First-principles data

1. K2BiScO4 [C2/m]: DFT (r2SCAN) average volume per atom 15.5 Å³ per atom
2. CsRu2As2 [I4/mmm]: DFT (r2SCAN) average volume per atom 24.4 Å³ per atom
3. KScTe2 [P3m1]: r2SCAN+rVV10 average volume per atom 35.2 Å³ per atom
4. KNa2NiGe3 [Cmcm]: r2SCAN+rVV10 average volume per atom 23.8 Å³ per atom
5. HfSeS2 [Pm]: r2SCAN+D4 average volume per atom 21.6 Å³ per atom
6. chalcopyrite BeSiAs2 [I-42d]: DFT (r2SCAN) average volume per atom 18.9 Å³ per atom
7. RbRuHgAs [P4/nmm]: DFT-PBEsol average volume per atom 25.9 Å³ per atom
8. K3As [P63/mmc]: DFT (r2SCAN) average volume per atom 37.2 Å³ per atom; vs expt.: volume = 36.99 Å³/atom (diffraction)
9. CuRhO2 [P63/mmc]: DFT (r2SCAN) average volume per atom 11.7 Å³ per atom; vs expt.: CuRhO2 (R-3m): volume = 11.71 Å³/atom (diffraction)
10. ZrCuSiAs-type LaZnAsO: hybrid DFT (HSE06) average volume per atom 19.1 Å³ per atom
11. Li2Sb [F-43m]: DFT (r2SCAN) average volume per atom 20.6 Å³ per atom; vs expt.: Li2Sb (P-62c): volume = 19.83 Å³/atom (diffraction)
12. Zr2HgN [P63/mmc]: DFT (r2SCAN) average volume per atom 17.3 Å³ per atom
13. Li5NCl2 [R-3m]: DFT (r2SCAN) average volume per atom 13.6 Å³ per atom
14. SrSb2O6 [R32]: hybrid DFT (HSE06) average volume per atom 13.1 Å³ per atom; vs expt.: SrSb2O6 (P-31m): volume = 14.35 Å³/atom (294 K, diffraction)
15. K2PdI4 [P4/mmm]: r2SCAN+rVV10 average volume per atom 40.5 Å³ per atom
16. Sr3SnS [Pnma]: r2SCAN+rVV10 average volume per atom 35.1 Å³ per atom